Calculated properties

* cubic Li3Hg (Fm-3m), (110) biaxial strain, ε = -0.8%: revPBE+D3(BJ) average DOS within approximately ±0.2 eV of the Fermi level 0.407 states/eV per atom, average Fermi velocity 8.034 10⁵ m/s
* wurtzite InP (P63mc): PBE+D3(BJ) atomic volume 25.8 A^3/atom [experimental value: InP (F-43m): volume 25.41 Å³/atom (diffraction)]